First-principles data

We ran PET-OMat-S (machine-learned potential) on Pt6CuNi3Al6 (I4mm) and found that its volume per atom is 14 Å³ per atom.

When Al2 Rh3 W1 (P4/mmm) is calculated with PET-OMat-S (machine-learned potential), the volume per atom is 14 Å³ per atom.

When Cr1 Rh2 Te4 (C2/m) is calculated with r²SCAN (remark: doubtful), the volume per atom is 23 Å³ per atom.

When Al1 Si1 Te1 (C2/m) is calculated with rev-vdW-DF2, the volume per atom is 27 Å³ per atom.

In the lab, Ag1 S2 Sb1 (C2/c) shows a volume of 23.17 Å³/atom (diffraction). When Ag1 S2 Sb1 (P2/c) is calculated with r²SCAN, the volume per atom is 22 Å³ per atom.

We ran GAM on Ag1 Ca1 Pd1 (Imma) and found that its volume per atom is 23 Å³ per atom.

We ran MS1 on B2 PdAl (Pm$\bar{3}$m) and found that its volume per atom is 14 Å³ per atom.

We ran PBEsol on Cr1 N4 Ta1 Ti2 (P2/m) and found that its volume per atom is 9 Å³ per atom.

We ran r2SCAN+SOC on Nb12 Ta2 Ti1 (I4/m) and found that its volume per atom is 18 Å³ per atom.

We ran r²SCAN on HfNi5RuZn (Amm2) and found that its volume per atom is 12 Å³ per atom.

We ran PBEsol on Co4 Cr1 Fe3 (Fmm2) and found that its volume per atom is 10 Å³ per atom.

We ran rev-vdW-DF2 on Nb2 Pd1 S3 Se3 (Cm) and found that its volume per atom is 21 Å³ per atom.

When Au1 Cd1 K1 S2 (P2/c) is calculated with HSE06, the volume per atom is 27 Å³ per atom.

We ran PBEsol on CoNi4 (R-3m) and found that its volume per atom is 10 Å³ per atom.

Measurements on Ga1 In1 O3 (P63/mmc) find a volume of 11.42 Å³/atom (diffraction). When Ga1 In1 O3 (Cmc2$_1$) is calculated with PBEsol+D3(BJ) (remark: doubtful: it relaxed to a cell whose proportions differ from the given one's by over 8%), the volume per atom is 12 Å³ per atom.

When Bi1 S1 Sc2 (R$\bar{3}$m) is calculated with r²SCAN, the volume per atom is 22 Å³ per atom.